First-principles data

1. sodium platinum gold oxide NaPt2Au3O6 (space group C2/m), (100) surface plane: r2SCAN surface formation energy 1.0 J m-2
2. intermetallic CaZn3Al2 (space group P6_3/mmc): r2SCAN formation energy -0.2 eV/atom
3. ScMo(PO4)3 (space group R-3): HSE06 calculated direct gap E_g^dir 2.97 eV
4. rubidium bismuth selenide Rb3BiSe3 (space group R3m): r2SCAN+rVV10 magnetization M 0.0 Bohr magnetons per atom
5. Bi2Ge3Se6 (space group R3m), neutral germanium vacancy, Ge-rich: r2SCAN+rVV10 defect formation energy 0.0 eV
6. YCuO2 (space group P21/m): r2SCAN+U formation energy -2.6 eV/atom
7. lithium aluminum vanadium oxide Li2Al2VO5 (space group C2/m): r2SCAN+U ρ 3.90 g/cm^3, energy relative to competing phases 25 meV atom⁻¹
8. intermetallic TiRh3Zn2 (space group P4/nmm): r2SCAN ρ 9.89 g/cm^3, energy relative to competing phases 7 meV atom⁻¹, cohesive energy E_c 4.73 eV/atom, electronic DOS g(E_F) 0.33 per eV per atom
9. chalcopyrite MgSiP2: G₀W₀@r2SCAN calculated spin-orbit-corrected G0W0 minimum direct gap 2.34 eV, calculated energy difference between the lowest direct and fundamental quasiparticle gaps (G₀W₀ including spin–orbit coupling) 0.00 eV
10. 1T-VSe2: r2SCAN+rVV10 ρ 5.63 g/cm^3, energy relative to competing phases 11 meV atom⁻¹, cohesive energy E_c 4.29 eV/atom, electronic DOS g(E_F) 0.45 per eV per atom
11. BC2N (space group Cm): r2SCAN+rVV10 G 109 GPa, elastic modulus (E) 265 GPa; vs observed: BC2N (cubic (c-BC2N)): shear modulus = 238 GPa (polycrystal, nanostructure, nanocrystalline, Brillouin scattering)
12. Sn2SeS (space group Pmc2_1): optB86b-vdW ρ 5.60 g/cm^3, energy relative to competing phases 6 meV atom⁻¹
13. Rb2TlPt3Ir3B7N7Te12 (space group P3): r2SCAN+rVV10 (remark: without spin-orbit coupling) calculated E_gap 0.3 eV
14. CdInAsTe (space group R3m), neutral indium vacancy: r2SCAN+rVV10 vacancy-induced change in total magnetic moment 0.00 μB
15. lutetium zinc gallium oxide LuZnGaO4 (space group P2/m): r2SCAN ρ 7.44 g/cm^3, energy relative to competing phases 34 meV atom⁻¹, cohesive energy E_c 5.44 eV/atom
16. LaDyO2Cl2 (space group P4mm): r2SCAN+rVV10 formation energy -3.5 eV/atom
17. orthorhombic IrSi: r2SCAN+rVV10 ρ 13.05 g/cm^3, energy relative to competing phases -31 meV atom⁻¹, cohesive energy E_c 6.93 eV/atom, electronic DOS g(E_F) 0.34 per eV per atom; vs observed: density = 13.065 g/cm³ (X-ray)
18. Co15V(TeO3)8F16 (space group P1): r2SCAN+U magnetization M 0.0 Bohr magnetons per atom
19. Ag4MgCd8In3Se15I (space group Pm): HSEsol average volume per atom 28 Å3/atom
20. As2SeS2 (space group C2/m): r2SCAN+rVV10 G 17 GPa, elastic modulus (E) 41 GPa
21. sodium rhodium oxide NaRh3O6 (space group Cmcm): r2SCAN average volume per atom 13 Å3/atom
22. titanite-type CaSi2O5: r2SCAN+rVV10 bulk elastic modulus 185 GPa; vs observed: bulk modulus = 178.2 GPa (single crystal, single-crystal X-ray diffraction to 5.9 GPa)
23. intermetallic TiTaAl6(112) surface (space group P4/mmm), slab: large: r2SCAN adsorption energy E_ads of H at the r2SCAN level -0.65 eV
24. NpB6O12 (space group R-3): r2SCAN+rVV10 (remark: the magnetic order is undecided) max. atomic moment 1.01 μB, volume magnetization μ_0M 0.06 T, energy of the lowest non-ferromagnetic order relative to the ferromagnetic state 0.0 meV per magnetic atom